Task: estimate the PBEsol result for monoclinic BaCs₂Ge₂Te₄ in #12 (constrained to the Cs₂BaSn₂Te₄ lattice).
Answer: calculated band gap 0.5 eV

Task: estimate the HSE06 result for perovskite NbSrNO₂.
Answer: calculated band gap 1.4 eV
In the lab, NbSrNO2 (I4/mcm) shows a band gap of 1.8 eV (perovskite, powder, UV-vis diffuse reflectance spectroscopy).

Task: estimate the HSE06 result for RbLi2YCl6 in R-3.
Answer: calculated band gap 6.8 eV

Task: estimate the PBEsol+DMFT result for ZrNbGaC in P-3m1 (P3m1 order with 0% unlike pairs).
Answer: calculated band gap 0.0 eV

Q: What does B1WC give for delafossite CuYO₂ in #166?
A: The calculated band gap is 3.9 eV.
Experiment gives CuYO2 (phase not stated) an optical gap of 3.5 eV.

Q: What does r2SCAN-L give for tetragonal AgSc₂CSn in #123?
A: The calculated band gap is 0.0 eV.

Task: estimate the HSE06 result for orthorhombic ZnMgCo₄La₂ in #38 (constrained to the Sc₂Co₄MgZn lattice).
Answer: calculated band gap 0.0 eV

Q: What does HSE12 give for tetragonal CdBa₂Se₂F₂ in #115?
A: The calculated band gap is 3.2 eV.

Task: estimate the LDA result for triclinic CH₃F₂NOS in #2 (+2% biaxial strain parallel to (100)).
Answer: calculated band gap 5.0 eV

Q: What does PBEsol give for orthorhombic Al₂ScLaO₆ in #44 (+1.6% biaxial strain parallel to (001))?
A: The calculated band gap is 3.8 eV.

Task: estimate the HISS result for tetragonal Ni₂PtCoSi₄ in #107 (+2.4% biaxial strain parallel to (001)).
Answer: calculated band gap 0.0 eV

Task: estimate the HSE06 result for ZnPbHg6Se8 in Pm.
Answer: calculated band gap 0.5 eV

Q: What does SCAN0 give for trigonal Mg₂Pb₂SSe₃ in #156?
A: The calculated band gap is 2.5 eV.

Q: What does r²SCAN give for tetragonal In₈RhLa₂ in #123 (+2.25% shear deformation between [001] and [110])?
A: The calculated band gap is 0.0 eV.

Q: What does evGW0@r2SCAN give for triclinic Hg₂Ag₃CuSi₂S₈ in #1 (under an applied pressure of 1 GPa)?
A: The calculated band gap is 1.4 eV.

Q: What does LDA give for orthorhombic NiMg₂S₄ in #74?
A: The calculated band gap is 0.0 eV.

Task: estimate the evGW@r2SCAN result for Sc2Si4O11 in P-1 (+1.6% uniaxial strain along [100]).
Answer: calculated band gap 8.3 eV

Task: estimate the HSE06 result for Mg2AuInS4 in I-42m.
Answer: calculated band gap 2.2 eV

Q: What does PBEsol give for orthorhombic AuSmGe in #36 (-2% biaxial strain parallel to (0001))?
A: The calculated band gap is 0.0 eV.

Q: What does HSE06+D3 give for triclinic C₁₀H₁₄MgN₄O₈ in #2 (+0.75% biaxial strain parallel to (001))?
A: The calculated band gap is 4.8 eV.

Q: What does HSE06 give for orthorhombic NbBi₃O₇ in #20 (+2.4% biaxial strain parallel to (010))?
A: The calculated band gap is 3.0 eV.

Q: What does PBEsol give for NiCo2Ge2 in P4/mbm (on the lattice of PdCo2Ge2)?
A: The calculated band gap is 0.0 eV.

Task: estimate the HSEsol result for tetragonal Co₂NbMoSi₄ in #115.
Answer: calculated band gap 0.0 eV

Q: What does HSE06+D3(BJ) give for orthorhombic SbPOCl₈ in #62 (under an applied pressure of 1.5 GPa)?
A: The calculated band gap is 3.4 eV.

Task: estimate the HSE06 result for orthorhombic AlWO₄ in #65 (+1.5% biaxial strain parallel to (001)).
Answer: calculated band gap 0.0 eV

Q: What does HSE06 give for CdHg3Se2Te2 in Cmm2 (on the lattice of MgHg3Se2Te2)?
A: The calculated band gap is 0.2 eV.

Task: estimate the LDA result for triclinic C₁₆H₁₁N₃ in #2 (under an applied pressure of 1 GPa).
Answer: calculated band gap 1.7 eV

Q: What does HSE06 give for antiperovskite SnBa₃O in #221 (-1.5% biaxial strain parallel to (001))?
A: The calculated band gap is 0.2 eV.

Task: estimate the PBEsol result for cubic MoFeSr₂O₆.
Answer: calculated band gap 0.0 eV
In experiments on MoFeSr2O6 (double perovskite, P4/mmm), the band gap is 0 eV (metallic, no gap).

Task: estimate the PBEsol result for hexagonal BaHSI in #186.
Answer: calculated band gap 3.7 eV

Q: What does PBEsol give for Hg5S2Se2Te in C2/m (on the lattice of Pb5S2Se2Te) (remark: doubtful: a control may not isolate what it is meant to, or may not be quite as described)?
A: The calculated band gap is 0.0 eV.

Q: What does PBEsol give for orthorhombic Cr₅Ta₃ in #65?
A: The calculated band gap is 0.0 eV.